cubic Li$_3$Bi (Fm-3m) by rev-vdW-DF2 => calculated smallest direct gap 1.082 eV
Sn2GeSi (P-4m2), +2.4% biaxial strain in the (001) plane by r²SCAN => lattice constant a 4.397 Å, lattice constant c 5.941 Å, density 4.889 g/cm³, mean distance to the nearest neighbour 2.646 Å, shortest distance from Si to its first shell of neighbours 2.639 Å, longest distance from Si to its first shell of neighbours 2.639 Å
double perovskite Cs$_2$AgAsBr$_6$ by r²SCAN => bulk modulus 27 GPa
cubic Cu1 Sc1 Sn1 (F-43m) by PBEsol => formation energy -0.59 eV per atom
beta-brass (CuZn) (Pm-3m), -1% biaxial strain in the (111) plane by PBE => resistivity times mean free path, ρλ (in the basal plane) 7.261 10⁻¹⁶ Ω m², resistivity times mean free path, ρλ (along c) 7.198 10⁻¹⁶ Ω m², energy relative to the unstrained cell 2.087 meV/atom, mean in-plane stress, positive in tension -2.683 GPa
rock-salt SrS, +3% shear, axes [001] and [110] by PBEsol => calculated band gap 2.23 eV [measured: unstrained SrS (Fm-3m): band gap 4.1 eV]
trigonal Mg1 Se2 Zn1 (P3m1), (0001) biaxial strain, ε = +2% by HSE06@PBE => calculated smallest direct gap 2.420 eV
α-Sn (Fd-3m), +1% biaxial strain parallel to (001), zero out-of-plane strain by PBEsol => mean distance to the nearest neighbour 2.847 Å, shortest distance from Sn to its first shell of neighbours 2.847 Å, longest distance from Sn to its first shell of neighbours 2.847 Å